| formula | space group | case | method | remark | atomic volume [A^3/atom] | measured |
|---|---|---|---|---|---|---|
| Ga3Al3Sb4As2 | Pmm2, #25 | - | PBEsol | - | 26.8 | - |
| CoSO4 | Cmcm | -1.2% biaxial strain in the (100) plane | PBE | - | 11.4 | unstrained CoSO4 (Pnma): volume = 11.45 Å³/atom (diffraction) |
| Fe2OF3 | Cmcm, #63 | - | CHGNet 0.3.0 (machine-learned potential) | not the ground state | 12.2 | - |
| SnGeSi6 | R3m | at 2 GPa | GFN1-xTB (tight binding) | - | 22.7 | - |
| α-HfNBr | - | at 8 GPa | PET-OMat-S+D3(BJ) (machine-learned potential) | - | 18.2 | HfNBr (Pmmn) at ambient pressure: volume = 21.12 Å³/atom (diffraction) |
| LiH4BiO4 | P2/m, #10 | - | PBE+D3(BJ) | - | 9.8 | - |
| InGa4AlN6 | Cm, #8 | +2% uniaxial strain along [100] | LDA | - | 11.7 | - |
| AlB5N6 | R32 | +1% biaxial strain in the (0001) plane | GFN1-xTB (tight binding) | - | 10.4 | - |